DFT results

Crystal & Symmetry & Case & expt. & Method & Remark & Result \\
\hline
LaDyAl$_{2}$O$_{6}$ & Pmn2$_{1}$ & - & - & DFT-r2SCAN & - & shear modulus G 124 GPa; Young's modulus E 308 GPa \\
sillimanite (Al$_{2}$SiO$_{5}$) & Pnma & - & band gap = 9.1 eV (single crystal, XPS valence edge plus core-level electron energy loss onset), density = 3.248 g/cm³ (sillimanite, 298 K, X-ray diffraction) & DFT-HSE06 & - & computed direct band gap 7.23 eV; volumetric mass density 3.24 g/cm^3; energy above the convex hull of competing phases 9 meV per atom \\
(01-1)-oriented Ca$_{2}$Mo$_{3}$O$_{8}$ surface & P-1 & - & - & r²SCAN+U+rVV10 & - & surface energy γ 1.07 J/m^2 \\
(010)-oriented NaFePt$_{2}$ surface & Pnma & - & - & DFT-r2SCAN & - & surface energy γ 1.06 J/m^2 \\
Cu$_{2}$V$_{2}$Mo$_{7}$S$_{18}$ & C2/m & - & - & DFT-r2SCAN & - & net magnetic moment μ 0.00 μB per atom \\
VO2F·H2O & P1 & - & - & r²SCAN+rVV10 & - & cell volume per atom 9.2 Å³/atom \\
KBa$_{2}$HfTaO$_{7}$ & P4/nmm & - & - & DFT-HSE06 & - & computed E$_{gap}$ 3.59 eV \\
Ti$_{3}$O$_{3}$N$_{2}$ & Cmcm & - & - & DFT-r2SCAN & - & net magnetic moment μ 0.00 μB per atom \\
MnTa$_{2}$(P$_{2}$O$_{7}$)$_{3}$ & P2$_{1}$/c & - & - & r²SCAN+U & the magnetic order is undecided & net magnetic moment μ 0.17 μB per atom \\
(211)-oriented bcc chromium surface & - & - & Cr (Im-3m): mean surface energy = 2.3 J/m² (at the melting point) & DFT-r2SCAN & - & surface energy γ 2.94 J/m^2 \\
La3Ge5 & P-62c & - & - & DFT-r2SCAN & - & volumetric mass density 6.51 g/cm^3; energy above the convex hull of competing phases -16 meV per atom; cohesive energy per atom 4.75 eV atom⁻¹; total DOS at the Fermi energy 0.25 per eV per atom \\
Be$_{4}$B$_{6}$O$_{13}$ & R3m & - & - & HSE06 (on a learned potential's structures, which DFT didn't relax again where its forces were small, with any size correction from that potential's own relaxations, and in HSE06's lattice) & - & copper interstitial migration energy along the most favorable pathway (HSE06) 4.00 eV \\
tin disulfide & Pnma & - & - & r²SCAN+rVV10 & - & cell volume per atom 22.9 Å³/atom \\
PdCu47Ge6 & P1 & - & - & DFT-r2SCAN & - & cell volume per atom 11.9 Å³/atom \\
SnO(SO4) & C2/c & - & - & DFT-r2SCAN & - & volumetric mass density 4.34 g/cm^3; energy above the convex hull of competing phases 42 meV per atom; cohesive energy per atom 4.41 eV atom⁻¹ \\
NbMnCo2 & P4/mmm & - & - & DFT-r2SCAN & - & formation energy per atom -0.17 eV atom⁻¹ \\
(110)-oriented MnAl$_{2}$GeN$_{4}$ surface & Pmn2$_{1}$ & - & - & DFT-r2SCAN & - & ionization potential 4.38 eV \\
(111)-oriented MnSc$_{2}$O$_{4}$ surface & Fd-3m & - & - & r²SCAN+U & - & surface energy γ 1.64 J/m^2 \\
CsTi$_{2}$As$_{2}$O & Pmmn & - & - & DFT-r2SCAN & the magnetic order is undecided & net magnetic moment μ 0.17 μB per atom \\
Hf7TiO16 & P1 & O vacancy & - & the study of a defect in HSE06 (with r²SCAN's lattice and size correction) & - & HSE06-calculated depth of the deepest anion vacancy defect level, measured from the nearer of the VBM and CBM 1.33 eV; HSE06 donor ionization energy 0.97 eV \\
silicon mononitride & P-3m1 & - & - & DFT-HSE06 & - & computed E$_{gap}$ 2.81 eV \\
Pd$_{2}$HfSe$_{2}$ & P-3m1 & - & - & DFT-r2SCAN & - & formation energy per atom -0.63 eV atom⁻¹ \\
Co$_{16}$Al$_{15}$B & P-1 & - & - & DFT-r2SCAN & - & computed E$_{gap}$ 0.00 eV \\
(011)-oriented ruthenium monosilicide surface & Pnma & - & - & DFT-r2SCAN & - & vacuum work function 4.68 eV \\